According to r2SCAN, EuTi2Ir2 in I4/mmm (on the lattice of CaTi2Ir2) has a net moment of 1.5 μB/atom. At the SCAN level, CoPtNi2 in #123 shows a net moment of 1.0 μB/atom. According to r2SCAN, CrGa2S4 in P-3m1 (+0.75% biaxial strain in the (0001) plane) has a net moment of 0.6 μB/atom. According to PBEsol, MnSe in R-3m has a net moment of 0.0 μB/atom. According to PBEsol, Sc3Co2Ga in #123 has a net moment of 0.1 μB/atom. At the LDA level, CrRu2Ga in #225 shows a net moment of 0.3 μB/atom. According to HSE06, Fe4Al3 in #139 (+1.5% [001] uniaxial strain) has a net moment of 1.5 μB/atom. According to MS0, AgMn2InTe4 in #121 (under biaxial strain of +0.75% in the (001) plane) has a net moment of 0.0 μB/atom. At the r²SCAN+rVV10 level, VCo3Al2 in P4/mmm shows a net moment of 0.4 μB/atom. At the BEEF-vdW level, Co5Al4Ge in #123 shows a net moment of 0.1 μB/atom. At the AM05 level, quaternary Heusler MnCoNiSn in #216 shows a net moment of 1.2 μB/atom. Experiment gives it a saturation moment per atom of 1.2 μB (5 K, magnetisation isotherm to 50 kOe). At the PBEsol level, Na2NiO2 in P-3m1 shows a net moment of 0.3 μB/atom. According to LAK, TiCoIrAl in #47 (at the lattice parameters of TiCoNiAl) has a net moment of 0.2 μB/atom. At the HSE06+D3(BJ) level, ZrMo3S5Te3 in #156 shows a net moment of 0.1 μB/atom. At the HSE06 level, B20 MnGe (under an applied pressure of 15 GPa) shows a net moment of 1.5 μB/atom. Experiment gives MnGe (B20, P213) at ambient pressure a saturation moment per atom of 0.95 μB (in a saturating field, 5 K, approximate; field-induced technical saturation above about 13 T, helimagnet, magnetization curves). According to M06-SX, BaMn2NAs in #107 has a net moment of 1.6 μB/atom.